Formula	Symmetry	System	Functional	Remark	Result	experiment
Ba2BeN2	I4/mmm	-1.5% uniaxial strain along [100]	revTPSS	-	E_strained − E_unstrained 1.251 meV/atom; uniaxial stress (tension positive) -1.275 GPa	-
P2O3	Fdd2	-	PBEsol	doubtful	volume 18.0 Å3/atom	P2O3 (P21/m): volume = 16.60 Å³/atom (diffraction)
BiSb₂ScSe₂Te₄	Pm	+1.5% biaxial strain in (010), no Poisson relaxation	PET-MAD-S 1.6+D3(BJ) (machine-learned potential)	-	E_strained − E_unstrained 2.481 meV/atom; mean biaxial stress (tension positive) 0.795 GPa	-
AlPS4	I222	-	HSE06+D3	-	calculated minimum direct energy gap 4.139 eV	-
ordered Pt₃Te₁.₅Se₀.₅	R3	-	PBEsol	doubtful	density of states within about 0.2 eV of the Fermi energy 0.317 states/eV per atom	-
Nb₂WZn	P4/mmm	-	r2SCAN	-	crystallographic density Dx 10.96 g/cm3; average distance from each atom to its closest neighbor 2.779 Å; lattice constant a 3.284 Å; lattice parameter c 6.110 Å; average nearest-neighbor distance at the 14-coordinate W site 2.962 Å	-
tungsten diphosphide	Cmc2₁	-1% equibiaxial strain in (001)	PET-OMAD-S (machine-learned potential)	-	E_strained − E_unstrained 3.457 meV/atom; mean biaxial stress (tension positive) -3.806 GPa	-
Al₄SrY	F4̄3m	-	r2SCAN+SOC	-	formation energy per atom -0.40 eV per atom	-
C₆Ti₅Zr	P4/mmm	-	PBEsol	-	formation energy per atom -0.88 eV per atom	-
AsH₂O₆PZr	P3m1	-	HSE06+D3	-	volume 13.4 Å3/atom	-
Cl₆In₂Zr	P3̄m1	-	r2SCAN+rVV10	-	electron effective mass m* 0.91 m_e	-
Ni2AuGa	Fm-3m	-	GAM	-	minimum optical phonon frequency ω_min at the Γ point (imaginary modes negative) 160.7 cm⁻¹	-
Al₂N₄ScY	C2/m	+4.5% biaxial strain in (001), no Poisson relaxation	HSE06	-	calculated bandgap energy 2.03 eV	-
PbSeS	Ima2	-	HSE06	doubtful: it includes the strain energy of another functional's geometry	energy of mixing ΔE_mix (reference states: PbSe₂ and PbS₂, both in space group I4/mcm) 19.22 meV/atom	-
Ge₂HfO₈Ti	Cmmm	-	r2SCAN0	-	calculated bandgap energy 4.22 eV	-
Mg₄PbSeTe₄	I4/mmm	-	PBEsol	-	K0 50 GPa	-